OFR2 predicts that a (11-20)-oriented surface of ScVB4 (P6/mmm, No. 191) (9.1 Å film) has a density of states within about 0.2 eV of the Fermi level of 0.312 states/eV per atom. r2SCAN predicts that Pb2TeO5 (C2/m) has a density of 7.331 g/cm³, a mean distance to the nearest neighbour of 2.009 Å, a lattice constant b of 5.839 Å, a lattice constant c of 7.382 Å, a β of the conventional cell of 112.7 ° and a mean distance from Te to its 4 nearest neighbours of 1.825 Å. Measurements on Pb2TeO5 (ottoite, C2/c) find a density of 8.806 g/cm³ (calculated from X-ray cell). PBEsol gives substitutional Fe on the Ti site in L12 TiRh3 (1 in 8) a substitution energy of 2.5 eV. r2SCAN predicts that a (11-20)-oriented surface of CsCdBiBr6 (P312, No. 149) (14.5 Å film) has a surface energy of 0.1 J/m2. PBEsol predicts that Ba2SrCaTe4 (P2/m) has an energy of formation of -1.7 eV/atom. HSE06 predicts that a neutral Hf-on-Mo antisite in HfTiMoSi6 (P2, No. 3) (36-atom cell, from the pure elements) (remark: doubtful: it includes the strain energy of another functional's geometry) has a defect formation energy of 0.2 eV. OFR2 predicts that BaMgN4 (C2, No. 5) has a density of states within about 0.4 eV of the Fermi level of 0.538 states/eV per atom. HSE06 gives a (10-10)-oriented surface of ZrRuAl (P-62m, No. 189) (8.4 Å film) (remark: doubtful: it includes the strain energy of another functional's geometry) a surface energy of 1.8 J/m2. r²SCAN+SOC gives a (10-10)-oriented surface of Y2ZrZn3 (P-3m1, No. 164) (16.8 Å film) a density of states within about 0.2 eV of the Fermi level of 0.920 states/eV per atom. r²SCAN+rVV10 predicts that substitutional Re on the In site in Bi2Te3-type In2Te3 (R-3m, No. 166) (1 in 14) has a lattice constant a of 4.274 Å, a lattice constant c of 29.43 Å, a mean distance from the doped site to its 6 nearest neighbours of 2.699 Å and a change in volume per atom of 0.707 %. HSE06 gives the (110) surface of Zr2TiAl (Fm-3m) (9.5 Å film) a density of states within about 0.2 eV of the Fermi level of 0.638 states/eV per atom, a spin polarisation near the Fermi level of -23.86 % and a largest spin moment on one atom of 1.847 μB. HSE06 gives a (10-10)-oriented surface of In6N3PAs2 (P31m, No. 157) (5.8 Å film) an ionization energy of 5.5 eV. PBEsol predicts that a (110)-oriented surface of Zr4NbPd3 (P4/mmm, No. 123) (7.2 Å film) has a surface energy of 1.8 J/m2. HSE06 predicts that hawleyite (CdS) has a calculated widest gap near the Fermi level of 2.119 eV and a calculated gap between filled and empty levels of 2.119 eV. Measurements on it find a band gap of 2.4 eV (zincblende, 300 K, direct). HSE06 predicts that substitutional Be on the Mg site in NiAs-type MgTe (5.56% Be) has a calculated widest gap near the Fermi level of 1.483 eV and a calculated gap between filled and empty levels of 1.483 eV. In the lab, undoped MgTe (F-43m) shows a band gap of 3.67 eV (2 K). HSEsol+SOC predicts that a (001)-oriented surface of LaBrI2 (P21/m, No. 11) (7.5 Å film) (remark: doubtful: it includes the strain energy of another functional's geometry) has a surface energy of 0.1 J/m2. HSE06 gives a (010)-oriented surface of NaAlSe2 (C2/c, No. 15) (4.4 Å film) an electron affinity of 2.5 eV. HSE06 gives the (100) surface of CuInTe2 (Pmn21) (8.8 Å film) (remark: doubtful: it includes the strain energy of another functional's geometry) a surface energy of 0.2 J/m2. HSE06 gives Au4AgGa (P2/m, No. 10) a calculated band gap of 0.0 eV. HSE12s gives Co4Ru3Ni (P-4m2, No. 115) (remark: doubtful: the run may have ended in a false, metastable or unconverged electronic or spin state) a net moment of 1.4 μB/atom. vdW-DF-cx predicts that Au3Cu (Pmmm, No. 47) has a density of states within about 0.2 eV of the Fermi level of 0.271 states/eV per atom and a mean Fermi velocity of 10.92 10⁵ m/s. r2SCAN predicts that substitutional In on the Co site in Co2ZrSi2 (I4/mmm, No. 139) (1 in 10) has a lattice constant a of 3.754 Å, a lattice constant c of 9.791 Å, a mean distance from the doped site to its 4 nearest neighbours of 2.477 Å and a change in volume per atom of 3.897 %. HSE06 predicts that a (11-20)-oriented surface of CuAlF6 (R-3, No. 148) (7.3 Å film) has an ionization energy of 11.5 eV. HSE06 predicts that GaAl4N2P3 (I-4m2, No. 119) (remark: doubtful: it includes the strain energy of another functional's geometry) has an energy of formation of -0.7 eV/atom.